Computed values

1. RaCa2MgSi2O8 in P-3: r2SCAN with spin–orbit coupling r2SCAN gap with the coupling 5.75 eV
2. Tl2TeO2F4 in C2/m: r2SCAN with spin–orbit coupling r2SCAN gap with the coupling 3.15 eV
3. Rb3TaPoSe3 in R3m: r2SCAN with spin–orbit coupling r2SCAN gap with the coupling 1.86 eV
4. Zn8Se7S in F-43m: r2SCAN with spin–orbit coupling r2SCAN gap with the coupling 1.80 eV
5. Na2GeBr4 in Pbam: r2SCAN with spin–orbit coupling r2SCAN gap with the coupling 2.89 eV
6. Pb2OBrF in Cmme: r2SCAN with spin–orbit coupling r2SCAN gap with the coupling 2.54 eV
7. Fr2VSe2S in C2/m: r2SCAN with spin–orbit coupling r2SCAN gap with the coupling 0.96 eV
8. Ca6Mg5Al2Si11O36 in P1: r2SCAN with spin–orbit coupling r2SCAN gap with the coupling 5.83 eV
9. LiVTeO6 in P-31c: r2SCAN with spin–orbit coupling r2SCAN gap with the coupling 1.77 eV
10. C4H24B2MgN4 in P21212: r2SCAN with spin–orbit coupling r2SCAN gap with the coupling 6.64 eV
11. K6Cd2O5 in Cm: r2SCAN with spin–orbit coupling r2SCAN gap with the coupling 1.56 eV
12. ZnIn2S4 in I-42m: r2SCAN with spin–orbit coupling r2SCAN gap with the coupling 1.93 eV; vs measured: ZnIn2S4 (hexagonal, P63mc): band gap 2.4 eV (powder, UV-vis diffuse reflectance)
13. Hg2P2Se6 in C2/c: r2SCAN with spin–orbit coupling r2SCAN gap with the coupling 1.39 eV
14. SrCaSn in P-62m: r2SCAN with spin–orbit coupling r2SCAN gap with the coupling 0.13 eV
15. Bi5Al3Br12 in R-3c: r2SCAN with spin–orbit coupling r2SCAN gap with the coupling 1.48 eV
16. Rb2TeSe2 in Cmc21: r2SCAN with spin–orbit coupling r2SCAN gap with the coupling 0.99 eV